Within r2SCAN+rVV10, wurtzite aluminum phosphide is found to have a bulk elastic modulus of 92 GPa. When AlP (F-43m) is measured, the bulk modulus is 95 GPa.
Within r²SCAN, Ir₂Ga (Pmm2) (no spin) is found to have a ΔE_f of -0.3 eV/atom.
Sc₃TeS (P2₁/m) was studied in r²SCAN, where its average volume per atom equals 21 A^3/atom.
Within the study of a defect in DD-RSH-CAM (with r2SCAN+rVV10's lattice and size correction), a H interstitial in As₂SeS₂ (P2₁/c) is found to have a DD-RSH-CAM acceptor ionisation energy of the defect, measured from the valence band edge of 1.43 eV, a DD-RSH-CAM depth of the defect's deepest level from the nearer band edge of 0.57 eV, a DD-RSH-CAM donor level of H_i below the conduction band minimum of 0.57 eV and a ΔE_form(H_i, q = +1, E_F = E_VBM) from DD-RSH-CAM with a H₂(g) reservoir of 0.03 eV.
Within PBE0, BaSc₂O₄ (Cmcm) is found to have an average volume per atom of 13 A^3/atom. Measurements on BaSc2O4 (C2/c) find a volume of 14.01 Å³/atom (diffraction).
Within r2SCAN+rVV10, ZnH(OH) (Cmc21) is found to have a ρ_calc of 3.34 g cm⁻³ and a cohesive energy of 3.03 eV/atom.
Within PBEsol, ScHfN₂ (R3̄m) is found to have a shear modulus μ of 185 GPa and a Young's modulus of 444 GPa.
Within r²SCAN, Ba₂GaIrO₂ (P4/nmm) is found to have a bulk elastic modulus of 85 GPa.
Within r²SCAN, ortho-II YBCO6.5 is found to have a ρ_calc of 6.28 g cm⁻³, a decomposition energy ΔE_d (compound minus competing phases) of 4 meV atom⁻¹, a cohesive energy of 5.16 eV/atom and a DOS at the Fermi level of 0.26 per eV per atom.
Within r²SCAN, CaLa₃Hf₂Ru₂O₁₂ (P1) is found to have a shear modulus μ of 64 GPa and a Young's modulus of 173 GPa.
Within HSE06, RbCu₂VSe₂S₂ (Ama2) is found to have a computed minimum direct band gap of 1.98 eV.
Within r²SCAN, LiSr2Mg2AlN4 (P1) is found to have a shear modulus μ of 67 GPa and a Young's modulus of 164 GPa.